Computed values

- Th2Cu in I4/mcm, tetragonal, cell parameters taken from Th2Au: r²SCAN+rVV10 DOS within ~0.2 eV of E_F 1.192 states/eV per atom
- Hf3SnO8 in I2_12_12_1, orthorhombic: MS2 (remark: doubtful: it includes the strain energy of another functional's geometry) energy difference ΔE with respect to the C222 ordered configuration -1.174 meV atom⁻¹
- ThPb in R-3m, rhombohedral: r2SCAN meta-GGA volume 30.4 A^3/atom; vs experiment: ThPb (I41/amd): volume 29.15 Å³/atom (diffraction)
- ZrPdSn in F-43m, -0.75% biaxial strain in the (111) plane: GW (G₀W₀@PBE) computed direct gap E_g,dir 1.524 eV
- D023 zirconium trialuminide in I4/mmm, tetragonal, +1% biaxial strain parallel to (001): EAM (force field) volume 18.5 A^3/atom; vs experiment: unstrained ZrAl3 (I4/mmm): volume 17.34 Å³/atom (diffraction)
- TiBiFe2O6 in R3, rhombohedral: MACE-MPA-0 (machine-learned potential) (remark: not the ground state; without LO-TO splitting) top zone-centre optical mode 609 1/cm
- B2NP in C2/m: rev-vdW-DF2 E_f -0.29 eV per atom
- VCo3GeSi3 in R3, rhombohedral: GGA-PBE E_f -0.37 eV per atom
- ZrCuInBi in P4/nmm, tetragonal, +1% biaxial strain parallel to (001): GGA-PBE cell length a 4.215 Å, lattice parameter c 9.706 Å, density 9.219 g/cm³, average distance from each atom to its closest neighbor 2.900 Å, minimum first-shell distance around Bi 2.787 Å, maximum first-shell bond length around bismuth 3.045 Å
- Ga4TeSe2S in P3m1, -2.4% biaxial strain in the (0001) plane: RPBE+D3 E(ε) − E(0) 10.26 meV atom⁻¹, average in-plane normal stress (+ tensile, − compressive) -2.673 GPa
- WMoS2Te2, sheet: GGA-PBEsol conduction-band effective mass 0.49 m_0
- ordered Hg0.5Zn0.5S0.5Se0.5 in R3m, rhombohedral, under 2 GPa: SevenNet-l3i5+D3(BJ) (machine-learned potential) min. optical phonon freq. at Γ (imag. as negative) 28.55 1/cm
- corundum-type diindium trioxide in R-3c, rhombohedral: GGA-PBEsol density 7.209 g/cm³, average distance from each atom to its closest neighbor 2.133 Å, cell length a 5.518 Å, lattice parameter c 14.55 Å, minimum In–neighbor distance d_min 2.133 Å; vs experiment: density 7.31 g/cm³ (rhombohedral, calculated from the unit cell), a = 5.487, c = 14.51 Å (α, corundum)
- bismuth orthophosphate in Cmcm, orthorhombic: DFT-LDA hole effective mass m_h* harmonically averaged over directions 0.729 m_0
- Sc2InAlO6 in R3: MACE-MPA-0 (machine-learned potential) (remark: without LO-TO splitting) top zone-centre optical mode 631 1/cm
- MgAl2SiO6 in P-6m2: MACE-MPA-0+D3(BJ) (machine-learned potential) volume 9.7 A^3/atom
- HfMoN2 in P-6m2, hexagonal: LAK DOS within ~0.2 eV of E_F 0.385 states/eV per atom, mean magnitude of the group velocity on the Fermi surface 4.643 10⁵ m/s
- AuCu3-type YSn3 in Pm-3m, cubic, -2.4% axial strain in the [111] direction: CHGNet 0.3.0 (machine-learned potential) min. optical phonon freq. at Γ (imag. as negative) -30.42 1/cm
- zinc monoselenide, +2% axial strain in the [111] direction: GGA-PBEsol (remark: without LO-TO splitting) top zone-centre optical mode 208 1/cm; vs experiment: unstrained ZnSe (zincblende, F-43m): highest zone-centre phonon 207 cm⁻¹ (Raman scattering)
- cadmium(II) telluride, +1.5% biaxial strain parallel to (001), zero out-of-plane strain: HSE06@PBE computed direct gap E_g,dir 1.219 eV; vs experiment: unstrained CdTe (F-43m): band gap 1.5 eV (bulk)
- ordered Ba2Zr0.5Ti0.5SnO6 in I4/mmm, tetragonal, -1% biaxial strain parallel to (100): rigid-ion Morse (force field) volume 13.7 A^3/atom
- anatase-type zirconium(IV) oxide in I4_1/amd, tetragonal: GGA-PBE (remark: doubtful) hole effective mass m_h* harmonically averaged over directions 1.189 m_0
- ordered Sc0.5Al0.5YN2 in Cmmm, orthorhombic: vdW-DF-cx computed direct gap E_g,dir 0.366 eV
- cubic barium metatitanate: GW (G₀W₀@PBE) computed energy band gap 3.12 eV; vs experiment: band gap 3.41 eV (thermal gap from high-temperature equilibrium conductivity (above 600 C), conductivity minimum vs PO2)
- β-ZnPd in P4/mmm, tetragonal, cell parameters taken from FePd: WC computed energy band gap 0.00 eV
- IrPdNi2Si4 in Pm, monoclinic: SevenNet-0 (machine-learned potential) (remark: doubtful: it relaxed to a cell whose proportions differ from the given one's by over 8%) modulus of rigidity (Hill average) 43.23 GPa, Young's modulus E in the Hill approximation 119.0 GPa
- Pb3S2Se in I4/mmm, tetragonal: GGA-PBEsol volume 26.6 A^3/atom
- Na2PdC2 in P-3m1, +1.2% biaxial strain in the (0001) plane: GGA-PBEsol cell length a 4.512 Å, lattice parameter c 5.206 Å, density 3.192 g/cm³, average distance from each atom to its closest neighbor 1.964 Å, minimum first-shell distance around C 1.270 Å, maximum first-shell bond length around carbon 1.270 Å; vs experiment: unstrained Na2PdC2 (P-3m1): a = 4.464 Å (powder diffraction)
- ScGa3Al2N6 in P3m1, trigonal, under 8 GPa: PET-OMat-S (machine-learned potential) volume 11.3 A^3/atom
- Sc6InN7 in C2/m, monoclinic: MACE-MPA-0 (machine-learned potential) min. optical phonon freq. at Γ (imag. as negative) 143.1 1/cm
- ordered GeZr0.5Hf0.5O3 in Amm2, orthorhombic: MACE-MPA-0 (machine-learned potential) E_f -2.50 eV per atom
- Au3CuSn4 in C2/m, monoclinic, +1% biaxial strain parallel to (001): GGA-PBEsol volume 21.6 A^3/atom